Simulation summary

tetragonal SrAu2Se4 (space group I41/a) by LDA => electron effective mass 0.63 mₑ
tetragonal KLaSn2O6 (space group P4/mmm) by MACE-MPA-0+D3(BJ) (machine-learned potential) => Hill-averaged shear modulus G_H 85.72 GPa, E_VRH 217.8 GPa, elastic stiffness c11 289.4 GPa, elastic stiffness c12 77.64 GPa, elastic stiffness c13 98.19 GPa, elastic stiffness c33 299.4 GPa
Ga2AlN3 (space group Immm), -0.5% uniaxial strain along [001] by r²SCAN => electron effective mass 0.30 mₑ
hexagonal LiScS2 (space group P-6m2) by PBEsol (remark: doubtful) => mean atomic volume 20 Å³ per atom
Bi3SbSe2Te4, ultrathin sheet by PBEsol (remark: doubtful) => EA 4.8 eV
omega-Ti by PET-OMat-S (machine-learned potential) => Hill-averaged shear modulus G_H 62.95 GPa, E_VRH 157.6 GPa, elastic stiffness c11 203.0 GPa, elastic stiffness c12 85.95 GPa, elastic stiffness c13 29.14 GPa, elastic stiffness c33 259.4 GPa [measured: shear modulus 60 GPa (polycrystal, resonant ultrasound), Young's modulus 152 GPa (polycrystal, resonant ultrasound), C11 178.9 GPa (300 K, measured polycrystal stiffness), C12 90.2 GPa (300 K, measured polycrystal stiffness), C13 60.8 GPa (300 K, measured polycrystal stiffness), C33 228.4 GPa (300 K, measured polycrystal stiffness)]
monoclinic GeHfO4 (space group P21/m) by PBE => calculated direct gap E_g,dir 4.229 eV
orthorhombic PdNiSi2 (space group Pmc21), -2.4% uniaxial strain along [100] by PBEsol => cell parameter a 3.295 Å, unit-cell edge length b 5.910 Å, unit-cell edge length c 5.391 Å, theoretical density 7.002 g/cc, nearest-neighbor distance averaged over all atoms 2.327 Å, minimum first-shell distance around Si 2.301 Å
HfZrNbN3 (space group I4mm), -1% biaxial strain in the (110) plane by LDA => calculated band gap E_g 0.0 eV
BaSrMn2O6 (space group P-6m2), +1.2% uniaxial strain along [1-100] by MACE-MPA-0 (machine-learned potential) (remark: not the ground state) => E(ε) − E(0) 0.795 meV per atom, σ (uniaxial, tension positive) 1.521 GPa
tetragonal LiCoNiF6 (space group P42nm) by PBE+U => cell parameter a 4.646 Å, unit-cell edge length c 9.189 Å
NaHSeO4 (space group P21/c) by r²SCAN => mean atomic volume 13 Å³ per atom [measured: volume 13.01 Å³/atom (diffraction)]
trigonal HfZrTiN3 (space group P3m1) by WC => D(E) averaged from about 0.2 eV below to about 0.2 eV above E_F 0.338 states/eV per atom
Nb2CSn MAX phase by r²SCAN => lowest q = 0 optical phonon frequency ν_opt (minus sign if imaginary) 75.68 cm-1
monoclinic ordered Cd0.25Hg0.25Zn0.5S (space group Cm), -2% biaxial strain in the (100) plane by PBEsol => largest Hg–ligand distance in the first coordination shell 2.512 Å, perpendicular strain ε_⊥ along the (100) normal 1.568 %
orthorhombic HfPtGe2 (space group Pmn21), +1% biaxial strain in the (001) plane by PET-OMAD-S (machine-learned potential) => mean atomic volume 18 Å³ per atom